First-principles data

| formula | space group | case | theory | remark | result | measured |
|---|---|---|---|---|---|---|
| CeCuPO | R-3m, no. 166 | - | BEEF-vdW | doubtful: it includes the strain energy of another functional's geometry | E_form -1.79 eV/atom | - |
| Cd₆S₂SeTe₃ | Cm, no. 8 | +2% biaxial strain in the (001) plane, other dimensions held | AM05 | - | calculated band-gap energy 0.41 eV | - |
| Ti₂Ru₄Ni₂Al₃Si | I4mm, no. 107 | -2% biaxial strain in the (001) plane | DFT (LDA) | - | density of states within about 0.4 eV of the Fermi energy 0.438 states/eV per atom | - |
| Pd₂AlSn | P2₁/c, no. 14 | -2.4% uniaxial strain along [001], other dimensions held | DFT-HSE06 | - | uniaxial tensile stress (negative in compression) -4.893 GPa | - |
| Nb₇Mo | P4/mmm, no. 123 | - | GFN1-xTB (tight binding) | - | lowest optical-branch frequency at the BZ center (negative for an imaginary mode) 56.78 cm-1 | - |
| C15 ZrZn2 | Fd-3m | - | DFT-r2SCAN | - | density of states within about 0.2 eV of the Fermi energy 1.221 states/eV per atom | - |
| AgBC₄N₄ | P-43m, no. 215 | +1.6% biaxial strain in the (001) plane, other dimensions held | DFT-HSE06 | - | average nearest-neighbor distance 1.313 Å; shortest N nearest-neighbour distance 1.152 Å; maximum distance from N to its first-shell neighbors 1.152 Å | - |
| UPtSn | P-62m, no. 189 | +1.5% uniaxial strain along [1-100], other dimensions held | DFT-r2SCAN | - | magnetic moment per atom 1.01 μB/atom | - |
| Pt₂NiZn | I4/mmm, no. 139 | spins ferromagnetic | DFT-HSE06 | - | magnetic moment per atom 0.39 μB/atom | - |
| Pt₅S₂Se₄Te₄ | P3m1, no. 156 | - | r²SCAN+D3(BJ) | - | density of states within about 0.4 eV of the Fermi energy 0.305 states/eV per atom | - |
| MgO₄ | P2/m, no. 10 | - | BEEF-vdW | without LO-TO splitting | maximum zone-center phonon frequency (no LO-TO splitting) 1485 cm-1 | - |
| LiAlO₂ | P6₃/mmc, no. 194 | at 4 GPa | MS-B86bl | - | volume per atom 9.7 Å³ per atom | LiAlO2 (P41212) at ambient pressure: volume = 10.43 Å³/atom (345 K, diffraction) |
| Nb₄Ga₂BC | P312, no. 149 | - | DFT-PBEsol | - | E_form -0.59 eV/atom | - |
| CdPtPd₂ | P4/mmm, no. 123 | - | DFT-PBEsol | - | Debye temperature from elastic constants 250.1 K | - |
| Li₃AgY₄Se₈ | P-3m1, no. 164 | - | DFT-HSE06 | - | calculated lowest direct bandgap 1.940 eV | - |
| Zn₂Cd₃S₃Se₂ | R3m, no. 160 | - | TPSS | doubtful: it includes the strain energy of another functional's geometry | E_form -0.61 eV/atom | - |